Simulation summary

1. TiVMnFe [P4mm], (110) surface, 4.1 Å slab: DFT (PBEsol) (remark: doubtful) surface energy 2.9 J/m2
2. Al5As4Sb [R3m], (11-20) surface, 8.2 Å slab: DFT (PBEsol) surface energy 0.7 J/m2
3. Au2In3Sn [R3m], neutral vacant In site (Va_In) (site 3 of 3), 24-atom simulation cell, with respect to the elemental phases: DFT (PBEsol) formation energy 0.9 eV
4. ScCu3In2O6 [C2/m], (010) surface, 4.9 Å slab: DFT (PBEsol) electron affinity 3.9 eV
5. Ga2AsSb [R3m], (11-20) surface, 8.3 Å slab: DFT (PBEsol) ionization potential 4.7 eV
6. CdBe4S3Se2 [R3m], (11-20) surface, 3.6 Å film: DFT (PBEsol) computed smallest direct gap 3.209 eV
7. magnesium metastannate, (0001) thin film, about 10 Å thick, with zinc in place of the outermost magnesium: DFT (PBE) electron affinity 4.4 eV
8. zinc germanium nitride [P3m1], Sb-for-Ge substitution (Sb_Ge), 1 in every 9 substituted: DFT (PBEsol) (remark: doubtful: it includes the strain energy of another functional's geometry) substitution energy 2.3 eV
9. lead(II) iodide [P42/mnm]: DFT (PBEsol) volume 45 Å³/atom [expt.: PbI2 (R-3m): volume 41.84 Å³/atom (diffraction)]
10. SnSiGe2S8 [C2]: DFT (PBE) formation energy -0.3 eV/atom
11. Si4C3Sn [P3m1]: MACE-MPA-0 (machine-learned potential) volume 13 Å³/atom
12. Sr2PtAgAs2 [P-6m2], Mg-for-Ag substitution (Mg_Ag), 1 in every 4 substituted: DFT (PBEsol) (remark: doubtful) density of states within about 0.4 eV of the Fermi level 0.268 states/eV per atom
13. HfSiC2 [P3m1], neutral C vacancy (site 3 of 6), 36-atom cell: DFT (PBEsol) mean outward shift of the defect site's first shell of neighbours 0.032 Å, largest shift of a host atom 0.313 Å
14. ScIn3O6 [R3], neutral Sc-on-In antisite (site 2 of 3), 30-atom cell: DFT (PBE) mean outward shift of the defect site's first shell of neighbours -0.059 Å, largest shift of a host atom 0.073 Å
15. Li3As [P6/mmm], (11-20) surface, 9.0 Å film: HSE06@PBE ionization potential 4.5 eV
16. PbSb2Te4 [R-3m], sheet, 2 layers: r2SCAN+rVV10 ionization potential 4.8 eV